First-principles data

Q: What does LDA give for InGaN₂ (P3m1) (+0.75% equibiaxial strain in (0001)) (remark: without LO-TO splitting)?
A: The highest optical phonon frequency at Γ is 659 1/cm.

Task: estimate the PBEsol result for ErNb (P6̄m2).
Answer: theoretical band gap 0.00 eV

Task: estimate the r2SCAN result for KLaHf₂O₆ (Fm3̄m).
Answer: volume 13.9 Å³/atom

Task: estimate the PBEsol result for In₂GaP₂Sb (P3m1) (remark: doubtful).
Answer: G_Hill 30.14 GPa, VRH Young's modulus 77.34 GPa, elastic tensor component C11 104.9 GPa, elastic tensor component C12 38.09 GPa, elastic tensor component C13 32.85 GPa and elastic tensor component C33 118.0 GPa

Q: What does PBE give for Li₂TaAsO₆ (R3) (+1.2% equibiaxial strain in (0001))?
A: The hole conductivity effective mass (directional harmonic mean) is 2.450 mₑ, the strain energy per atom is 2.338 meV/atom and the average in-plane stress (tensile positive) is 3.135 GPa.

Q: What does LDA give for TiIrCo₂ (P4/mmm)?
A: The volume is 11.8 Å³/atom.

Task: estimate the HSE06@PBE result for BiBr₃ (P6₃22) (-3% equibiaxial strain in (0001)).
Answer: theoretical minimum direct band gap 2.890 eV

Task: estimate the HSE06 result for Fe2ZrWO8 (Amm2) (remark: not the ground state).
Answer: magnetic moment per atom 0.83 μB/atom

Q: What does PBEsol give for TlPbI₂Br (P4/mmm) (at a pressure of 1.5 GPa)?
A: The theoretical band gap is 0.81 eV.

Task: estimate the PBEsol result for PbTiS4 (Cmmm).
Answer: crystal density 4.724 g/cc, mean nearest-neighbour distance 2.434 angstrom, unit cell dimension a 8.375 angstrom, length of lattice vector b 8.493 angstrom, c 3.788 angstrom and average of the 6 shortest interatomic distances from the Ti site 2.407 angstrom

Q: What does r2SCAN give for 211 MAX phase Nb₂AlC (at a pressure of 12 GPa)?
A: The electronic density of states near the Fermi level (within about 0.2 eV) is 0.329 states/eV per atom.

Q: What does MACE-MPA-0 (machine-learned potential) give for PbHgSeTe (R3m)?
A: The lowest optical phonon frequency at Γ (imaginary shown as negative) is 21.41 1/cm.

Q: What does MS2 give for TaWSe₃Te (P3m1)?
A: The electronic density of states near the Fermi level (within about 0.2 eV) is 0.596 states/eV per atom.

Task: estimate the PET-MAD-S 1.6 (machine-learned potential) result for InGa₃Al₂Sb₆ (Cm).
Answer: bulk modulus B_0 48 GPa

Task: estimate the CHGNet 0.3.0 (machine-learned potential) result for BaSrHfTiO6 (P4/nmm) (-0.75% biaxial strain in the (001) plane).
Answer: volume 13.5 Å³/atom

Task: estimate the r2SCAN result for NaFeVF₆ (P321).
Answer: magnetic moment per atom 0.68 μB/atom

Task: estimate the PBE0 result for ScNbO₄ (P4̄m2).
Answer: theoretical band gap 4.09 eV
In experiments on ScNbO4 (monoclinic wolframite-type, P2/c), the band gap is 4.8 eV (powder, UV-vis diffuse reflectance).

Task: estimate the PET-MAD-S 1.6 (machine-learned potential) result for Ir2Pd (I4/mmm).
Answer: lowest optical phonon frequency at Γ (imaginary shown as negative) 121.7 1/cm

Q: What does MEAM (force field) give for Pt₂Cu₃ (R3̄m) (-1% equibiaxial strain in (112̄0))?
A: The volume is 13.3 Å³/atom.

Q: What does PBE0@PBE give for cristobalite-type GeO₂ (P4₁2₁2) (uniaxially strained by +1% along [110])?
A: The theoretical minimum direct band gap is 6.071 eV.
Experiment gives unstrained GeO2 (rutile, P42/mnm) an optical gap of 5.35 eV (direct-allowed transition).

Q: What does PBE give for W₃NbO₈ (P2/m)?
A: The volume is 11.4 Å³/atom.

Q: What does r2SCAN give for 4H-Ag (P63/mmc)?
A: The volume is 17.3 Å³/atom.
When Ag (P63/mmc) is measured, the volume is 18.04 Å³/atom (diffraction).

Task: estimate the r2SCAN+D3(BJ) result for TaNbW₂Se₈ (Pmm2) (-3.6% equibiaxial strain in (010)).
Answer: electronic density of states near the Fermi level (within about 0.4 eV) 0.362 states/eV per atom, strain energy per atom 42.04 meV/atom and average in-plane stress (tensile positive) -9.101 GPa

Task: estimate the PBEsol result for GeNb₂O₆ (R3).
Answer: crystal density 4.885 g/cc, mean nearest-neighbour distance 1.904 angstrom, unit cell dimension a 10.45 angstrom, c 11.47 angstrom and average distance from the Ge site to the atoms in its nearest-neighbour shell 2.559 angstrom